DFT results

compound & symmetry & system & experiment & theory & remark & result \\
\hline
tetragonal Ta$_2$Co$_3$Al$_3$ & P4mm, tetragonal & - & - & r2SCAN & - & DOS near E$_F$ (about ±0.2 eV) 0.649 states/eV per atom \\
InAl2C & P63/mmc & at 6 GPa & - & PBEsol & - & cell volume per atom 14 Å³/atom \\
rhombohedral NbCo$_3$NiAg & R3m, rhombohedral & - & - & optPBE-vdW & - & DOS near E$_F$ (about ±0.4 eV) 1.106 states/eV per atom; DOS spin polarization near E$_F$ -37.45 %; maximum site-projected spin moment 0.761 μB \\
cubic Ta & Fd$\bar{3}$m, cubic & - & Ta (P-421m): volume = 18.41 Å³/atom (diffraction) & PBEsol & - & cell volume per atom 18 Å³/atom \\
GaNbO4 & Pnc2 & - & - & PET-OMat-S (machine-learned potential) & - & Voigt–Reuss–Hill shear modulus 60.92 GPa; VRH Young's modulus 163.4 GPa; ν$_{VRH}$ 0.341; polycrystalline P-wave velocity 6.701 km s⁻¹; aggregate shear-wave velocity V$_S$ 3.292 km s⁻¹; Debye temperature derived from elastic moduli 492.6 K \\
K4BeAsP & R3m & - & - & PBEsol & - & electron effective mass 0.28 m₀ \\
Sb2S2Se & R-3m & - & - & LDA & - & electron effective mass 0.17 m₀ \\
tetragonal Ca$_3$AsBrCl$_2$ & P4/mmm, tetragonal & - & - & r2SCAN & - & m$_h$* (harmonic average over directions) 0.435 m₀; Voigt–Reuss–Hill shear modulus 27.29 GPa; VRH Young's modulus 66.81 GPa; elastic stiffness coefficient c$_{11}$ 93.71 GPa; elastic stiffness coefficient c$_{12}$ 11.79 GPa \\
cubic ScSn$_2$TaO$_6$ & Fm$\bar{3}$m, cubic & - & - & PBEsol & - & m$_h$* (harmonic average over directions) 0.372 m₀; median energy of optical transitions 5.035 eV \\
monoclinic BaLaBS$_4$ & C2/m, monoclinic & - & - & r2SCAN & - & cell volume per atom 25 Å³/atom \\
AcFeO6Cl & P312 & - & - & SevenNet-0 (machine-learned potential) & without LO-TO splitting & highest phonon wavenumber at q = 0 (without LO–TO splitting) 613 1/cm \\
tetragonal Pd$_5$SnGe & P4/mmm, tetragonal & - & - & PET-OMAD-S (machine-learned potential) & without LO-TO splitting & highest phonon wavenumber at q = 0 (without LO–TO splitting) 247 1/cm \\